Simulation summary

HSE06 gives rhombohedral NdOF (remark: 4f levels left out) a calculated VBM–CBM gap of 6.07 eV.
HSE06 predicts that CsRbPdC2 [Pmn21] has a calculated VBM–CBM gap of 2.49 eV.
HSE06 predicts that BaCd₂PbBi [Cmcm] has a calculated VBM–CBM gap of 0.00 eV.
HSE06 predicts that Li₃NbO₄ [P1̄] has a calculated VBM–CBM gap of 5.94 eV.
r2SCAN gives ordered Na₀.₅Li₀.₅CdSb [P3m1] a calculated VBM–CBM gap of 0.37 eV.
r2SCAN+rVV10 predicts that NiP₈ [C2/m] has a calculated VBM–CBM gap of 0.29 eV.
PBE predicts that orthorhombic TiNiSi [Pnma] has a calculated VBM–CBM gap of 0.00 eV.
HSE06 predicts that Ba₃Ga₂O₅Cl₂ [I2₁3] has a calculated VBM–CBM gap of 5.18 eV.
r2SCAN predicts that LiGeSb [F4̄3m] has a calculated VBM–CBM gap of 0.00 eV.
HSE06 gives Hg₃Cl₂ [I4/mmm] a calculated VBM–CBM gap of 2.44 eV.
r2SCAN predicts that LiCu₂Ge [Fm3̄m] has a calculated VBM–CBM gap of 0.00 eV.
r2SCAN+rVV10 gives CsScCl₃ [P6₃/mmc] a calculated VBM–CBM gap of 0.00 eV.
r2SCAN+rVV10 gives CsCu₂O(OH) [Cm] a calculated VBM–CBM gap of 1.35 eV.
r2SCAN gives RbNbMoO₆ [C2] (nonmagnetic calculation) a calculated VBM–CBM gap of 2.95 eV.
HSE06 gives TlAlS₂ [I4/mcm] a calculated VBM–CBM gap of 1.23 eV.
r2SCAN gives LiMg2Si [Fm-3m] a calculated VBM–CBM gap of 0.00 eV.
PBEsol predicts that CaCO₃ [R32] has a calculated VBM–CBM gap of 5.04 eV.
r2SCAN predicts that K3GeO3(NH2) [P-1] has a calculated VBM–CBM gap of 3.97 eV.
HSE06 gives NaZn₂ScS₄ [P3m1] a calculated VBM–CBM gap of 2.72 eV.
r2SCAN+rVV10 gives Ba2BN2Cl [R-3m] a calculated VBM–CBM gap of 2.57 eV.
HSE06 predicts that PN₂H [P2₁2₁2₁] has a calculated VBM–CBM gap of 6.21 eV.
r2SCAN gives Pt(CN)2 [Amm2] a calculated VBM–CBM gap of 1.43 eV.
In experiments on SnO (P4/nmm), the band gap is 0.7 eV. HSE06 predicts that SnO [C2/c] has a calculated VBM–CBM gap of 1.08 eV.
Measurements on NaTaO3 (perovskite, Pnma) find a band gap of 4.0 eV (powder, solid-state synthesis at 850 °C). r2SCAN+rVV10 gives NaTaO₃ [R3̄c] a calculated VBM–CBM gap of 3.27 eV.
In experiments on KTaO3 (Pm-3m), the band gap is 3.5 eV (n-type). DD-r2SCANH with spin-orbit coupling gives KTaO₃ [Pm3̄m] a calculated VBM–CBM gap of 4.13 eV.
HSE06 gives Rb3RhF6 [Fm-3m] a calculated VBM–CBM gap of 4.79 eV.
When CsTaN2 (Fd-3m) is measured, the band gap is 2.2 eV (powder, diffuse reflectance). HSE06 gives CsTaN₂ [I4̄2d] a calculated VBM–CBM gap of 3.24 eV.
HSE06 predicts that NaScO2 [Cmme] has a calculated VBM–CBM gap of 5.48 eV.
r2SCAN+rVV10 gives Rb₂In₄O₇ [P3̄1m] a calculated VBM–CBM gap of 2.12 eV.
r2SCAN+rVV10 gives AgBrCl [C2/m] a calculated VBM–CBM gap of 0.82 eV.
HSE06 gives CuIn₂Si₂As₅ [P1] a calculated VBM–CBM gap of 1.05 eV.
HSE06 gives La₃ThO₄F₅ [P4̄3m] a calculated VBM–CBM gap of 6.23 eV.